Simulation summary

## CsSe₄SnY₄ [R-3m, rhombohedral]
r2SCAN results
volume: 28.7 Å³/atom

## AlLaO₅Sr₂ [C2, monoclinic]
HSE06 results
computed band gap: 5.34 eV

## CdPd₅ [C2/m, monoclinic]
r2SCAN results
remark: the magnetic order is undecided
net magnetic moment: 0.11 μB/atom

## Al₂BN₃ [Cmc2₁, orthorhombic]
r2SCAN results
formation energy: -1.36 eV/atom

## Cd₂N₃Sb [Cmc2₁, orthorhombic]
r2SCAN+rVV10 results
density: 6.89 g/cm³
energy above competing phases: 297 meV/atom
cohesive energy: 3.06 eV/atom

## EuB2O4 [Pccn]
r2SCAN results
volume: 11.4 Å³/atom
measured: EuB2O4 (Pbcn): volume = 12.34 Å³/atom (diffraction)

## NaNbS₆ [Cc, monoclinic]
HSE06 results
computed band gap: 2.47 eV

## Cu2WO4 [C2/c]
HSE06 results
computed least direct gap: 2.43 eV
measured: Cu2WO4 (P1): band gap = 1.97 eV (powder, diffuse reflectance)

## Na6Li6MgO7 [R-3]
r2SCAN+rVV10 results
shear modulus: 13 GPa
Young's modulus: 36 GPa

## Ca3LaH9 [P3m1], neutral La vacancy
r2SCAN results
change of the net moment by a vacancy: 0.00 μB

## GdIn17GeSe8S9 [R3m]
r2SCAN+rVV10 results
formation energy: -0.56 eV/atom

## Cd₄InLi₈SbSn₂Te₁₆ [Pm, monoclinic]
HSE06 results
computed band gap: 0.82 eV

## RbGd2H2S2 [P63/mmc]
r2SCAN results
density: 5.25 g/cm³
energy above competing phases: 34 meV/atom
cohesive energy: 4.26 eV/atom
states at Fermi level: 0.29 per eV per atom

## B₂Ba₃O₁₂Ti₃ [P31m, trigonal]
r2SCAN results
density: 4.95 g/cm³
cohesive energy: 6.55 eV/atom

## Co₃Fe₄V(10-10) surface [R-3m, rhombohedral]
r2SCAN results
surface energy: 2.78 J/m2

## HfN₂Se₂Y₂ [I4₁/acd, tetragonal], face: (0 0 1)
r2SCAN results
share of the equilibrium shape on {001}: 70 %